[revPBE] hexagonal disodium disulfide (NaS) in P63/mmc, No. 194: density of states within about 0.2 eV of the Fermi level = 2.047 states/eV per atom, mean Fermi velocity = 1.206 10⁵ m/s
[PET-OMat-S (machine-learned potential)] hexagonal Mg2TeSe in P-6m2, No. 187: bulk modulus = 52 GPa
[PBE] monoclinic MnCrB8 in P2/m, No. 10: theoretical band gap = 0.00 eV
[PET-MAD-S 1.6 (machine-learned potential)] orthorhombic Si2GeSn in Pmm2, No. 25, applied [100]–[001] shear of +1.5%: lowest optical phonon at the zone centre (negative if imaginary) = 89.59 cm⁻¹
[r2SCAN] orthorhombic Zr3HfO8 in C222, No. 21: static dielectric constant = 14.5
[PET-OMat-S (machine-learned potential)] Cu2CoSnS4 in Fmm2: formation energy = -0.33 eV per atom
[PW91] CoPt2Si6 in I4/mmm: density of states within about 0.2 eV of the Fermi level = 0.167 states/eV per atom
[PBEsol] orthorhombic VCdO3 in Cmmm, No. 65 (remark: without LO-TO splitting): highest zone-center phonon frequency = 858 cm⁻¹
[PBEsol] 14H-SiC in P3m1, -2.4% biaxial strain in the (0001) plane: volume = 10.0 Å³ per atom [observed: unstrained SiC (P3m1): volume 10.35 Å³/atom (diffraction)]
[PBE+D3(BJ)] monoclinic ZrHfCl8 in P2, No. 3: mean distance from the Zr site to its 6 nearest neighbours = 2.502 Å
[PBE] tetragonal NbRuBa2O6 in P4/mmm, No. 123, at a pressure of 1.5 GPa: volume = 13.7 Å³ per atom
[rev-vdW-DF2] SnZrS4, 2D slab, uniaxial strain of +0.8% in the sheet plane, transverse to the shortest primitive vector: energy relative to the unstrained cell = 0.428 meV/atom, uniaxial stress, positive in tension = 0.428 N/m
[MACE-MPA-0 (machine-learned potential)] cubic Ti2Sc2O7 in Fd-3m, No. 227: lowest optical phonon at the zone centre (negative if imaginary) = -145.7 cm⁻¹
[r2SCAN] trigonal GaSc2N3 in P-3m1, No. 164: static dielectric constant = 43.8
[GFN1-xTB (tight binding)] monoclinic Al3GaP2As2 in Pm, No. 6: volume = 21.8 Å³ per atom
[PET-OMAD-S (machine-learned potential)] hexagonal MoW4N5 in P-6m2, No. 187: volume = 10.1 Å³ per atom
[PBEsol] L12 Pt3Ti: volume = 14.8 Å³ per atom [observed: volume 14.80 Å³/atom (diffraction)]
[PBE] Ni2PCl in P-4m2: lattice constant a = 3.109 Å, lattice constant c = 6.589 Å, density = 4.793 g/cm³, mean distance to the nearest neighbour = 2.215 Å, shortest distance from Cl to its first shell of neighbours = 2.371 Å, longest distance from Cl to its first shell of neighbours = 2.371 Å
[PBE] tetragonal dimanganese arsenide (Mn2As) in P4/nmm, No. 129: theoretical band gap = 0.00 eV
[r2SCAN] Mg3P in Pm-3m: density of states within about 0.2 eV of the Fermi level = 0.374 states/eV per atom, shear modulus (Hill average) = 17.16 GPa, Young's modulus (Hill average) = 46.54 GPa, elastic constant C11 = 70.43 GPa, elastic constant C12 = 45.54 GPa, elastic constant C44 = 21.28 GPa
[PBEsol] Pb3CdS4 in R-3m: formation energy = -0.54 eV per atom
[HSE06@PBE] rhombohedral BeK4PAs in R3m, No. 160: theoretical smallest direct gap = 1.619 eV
[PBEsol] orthorhombic VBaO2S in Pmm2, No. 25, ↑↓↑↓ spin stacking of (100) planes: net magnetic moment = 0.00 μB per atom
[PBEsol] monoclinic Al3GaN4 in C2/m, No. 12, under biaxial strain of -2% in the (001) plane: mean electron effective mass = 0.30 electron masses